* ScGaO₃ [R3c, No. 161], cell parameters taken from InGaO₃: DFT-PBEsol elastic modulus C33 222.0 GPa, elastic modulus C44 62.48 GPa
* HfMoN₂ [P6̄m2, No. 187], -1.2% equibiaxial strain in (112̄0): DFT-PBE density of electronic states g(E) within roughly 0.2 eV on either side of the Fermi level 0.380 states/eV per atom, strain energy 6.509 meV/atom, mean biaxial stress (tension positive) -7.747 GPa
* Ga₃AlP₃Sb [P3m1, No. 156], cell parameters taken from Ga₃AlAs₃Sb: MACE-MPA-0 (machine-learned potential) bulk modulus B_0 44 GPa
* ScInSe2Te [R3m]: PBE+D3(BJ) (remark: doubtful: the gap is so narrow that the bands may be inverted) directionally averaged hole effective mass (harmonic mean) 0.350 m0
* ZrTiSn2S8, sheet: DFT (LDA) workfunction 6.55 eV
* YAlO₃ [R3̄c, No. 167]: revPBE (remark: doubtful: it includes the strain energy of another functional's geometry) enthalpy of formation -3.07 eV atom⁻¹ [observed: YAlO3 (perovskite, Pnma): formation enthalpy = -1813.4 kJ/mol, or -3.7589 eV/atom (298 K)]
* Li₃Ru₃PdO₈ [R3̄m, No. 166]: DFT-r2SCAN atomic volume 10.1 Å³ per atom
* NbP [P6₃/mmc, No. 194], relaxed from the NiAs structure type: PW91 (remark: doubtful) ⟨v_F⟩ 2.916 10⁵ m/s
* GeSe₂ [Fdd2, No. 43], +2.25% equibiaxial strain in (001): DFT-PBE (remark: doubtful) directionally averaged hole effective mass (harmonic mean) 3.095 m0
* TaMoIn₆ [P4/mmm, No. 123]: PBE+rVV10L (remark: doubtful) density of electronic states g(E) within roughly 0.2 eV on either side of the Fermi level 0.295 states/eV per atom, spin polarisation of the electronic states near the Fermi level 25.01 %
* Ni₂In₃ [P3̄m1, No. 164], under 9 GPa pressure: DFT-PBEsol computed electronic band gap 0.00 eV
* Co₂AgPd [P2/m, No. 10], +1% strain along the [001] axis, no transverse cell relaxation: PET-OMat-S (machine-learned potential) strain energy 1.026 meV/atom, σ_uniaxial (tensile > 0) 2.341 GPa
* In₂Al₈P₅Sb₅ [Cm, No. 8]: DFT-r2SCAN enthalpy of formation -0.39 eV atom⁻¹
* pyrochlore Bi₂Rh₂O₇: DFT (LDA) atomic volume 11.9 Å³ per atom
* Ca₆Bi₃Br₂Cl [P31m, No. 157]: PBE+D3(BJ) atomic volume 35.5 Å³ per atom
* ferberite (FeWO4) [P2/c], spins alternating (001) planes: DFT-PBE atomic volume 11.3 Å³ per atom [observed: FeWO4 (P2/c): volume = 11.66 Å³/atom (diffraction)]